Within GFN1-xTB (tight binding), Pd7Hg (Fm-3m) is found to have a volume of 15.7 Å³ per atom.

Within rigid-ion Morse (force field), Ba2ZrTiO6 (P4/mmm) is found to have a volume of 13.9 Å³ per atom.

NbO2 (Fm-3m) was studied in hybrid DFT (HSE06), where its volume equals 10.1 Å³ per atom. Experiment gives NbO2 (I41/a) a volume of 11.69 Å³/atom (diffraction).

Cs2NaIrO6 (Fm-3m) was studied in SOGGA11-X, where its volume equals 16.6 Å³ per atom.

Within DFT (r2SCAN), TaMoO5 (P4/nmm) is found to have a volume of 13.9 Å³ per atom.

Within MACE-MPA-0 (machine-learned potential), InN (F-43m) (at 5 gigapascals) is found to have a volume of 15.6 Å³ per atom. When InN (P63mc) at ambient pressure is measured, the volume is 15.39 Å³/atom (diffraction).

MgZnTe2 (Pmn2_1) (+2% strain applied along the [100] axis) was studied in DFT-PBEsol, where its volume equals 30.7 Å³ per atom.

Ru6Al4CuNi (P3m1) was studied in DFT (r2SCAN), where its volume equals 13.5 Å³ per atom.

Zr4TlCdC2 (P-6m2) was studied in DFT-PBEsol, where its volume equals 18.0 Å³ per atom.

YTi2Al4 (I4/mmm) was studied in SOGGA, where its volume equals 17.9 Å³ per atom.

Within DFT-PBEsol, CrAl2 (P6/mmm) is found to have a volume of 13.5 Å³ per atom.

Ba2AlBiO6 (Fm-3m) was studied in DFT-PBEsol, where its volume equals 13.3 Å³ per atom.

Within GFN1-xTB (tight binding), Ge (C2/m) is found to have a volume of 25.2 Å³ per atom. Experiment gives Ge (Fd-3m) a volume of 22.63 Å³/atom (diffraction).

HfTi3O8 (Immm) was studied in DFT (r2SCAN), where its volume equals 10.9 Å³ per atom.

RhNiAl2 (Fm-3m) was studied in hybrid DFT (HSE06), where its volume equals 12.6 Å³ per atom.

NpP (Fm-3m) was studied in hybrid DFT (HSE06), where its volume equals 22.6 Å³ per atom.

K2GeI6 (I4/m) was studied in PBEsol+D3, where its volume equals 36.4 Å³ per atom.

Within PET-OMat-S (machine-learned potential), Ag3Cu4 (I4/mmm) is found to have a volume of 14.4 Å³ per atom.

Zr3NiO (Cmcm) (-0.5% uniaxial strain along [100]) was studied in DFT (r2SCAN), where its volume equals 16.0 Å³ per atom.

Within PET-OMat-S+D3(BJ) (machine-learned potential), MoCl6 (P-31m) (at 0.5 gigapascals) is found to have a volume of 24.1 Å³ per atom.

MgSc2Rh (P4/mmm) was studied in SCAN, where its volume equals 19.8 Å³ per atom.

D022 VAl3 ((110)-plane biaxial strain: -1%) was studied in DFT-PBEsol, where its volume equals 14.2 Å³ per atom.

Cs2CuAuCl2Br4 (I4/mmm) was studied in DFT (r2SCAN), where its volume equals 31.6 Å³ per atom.

Ba2Au3Al4As (P-4m2) was studied in DFT-PBEsol, where its volume equals 22.1 Å³ per atom.

Within PET-OMAD-S (machine-learned potential), Mo3RuIrPt (Amm2) (at 8 gigapascals) is found to have a volume of 14.2 Å³ per atom.

Within hybrid DFT (HSE06), YWN3 (R3c) is found to have a volume of 12.1 Å³ per atom.

Within DFT-PBEsol, nine-layer rhombohedral BaRuO3 ((0001)-plane biaxial strain: +1%) is found to have a volume of 13.6 Å³ per atom. In the lab, unstrained BaRuO3 (R-3m) shows a volume of 13.78 Å³/atom (diffraction).

C28H24N2O4S4 (P-1) (at 1.5 gigapascals) was studied in r2SCAN+D3(BJ), where its volume equals 9.2 Å³ per atom. Experimentally, C28H24N2O4S4 (P-1) at ambient pressure has a volume of 10.78 Å³/atom (296 K, diffraction).

Within TM, MgZrTe2 (P6_3/mmc) (at 2 gigapascals) is found to have a volume of 24.0 Å³ per atom.

SiSb4Se7 (P-3m1) was studied in DFT (LDA), where its volume equals 24.2 Å³ per atom.

RbAg3I6 (Cmmm) was studied in DFT-PBEsol, where its volume equals 35.9 Å³ per atom.

Pb2Zn3STe4 (R3m) was studied in DFT-PBEsol, where its volume equals 31.5 Å³ per atom.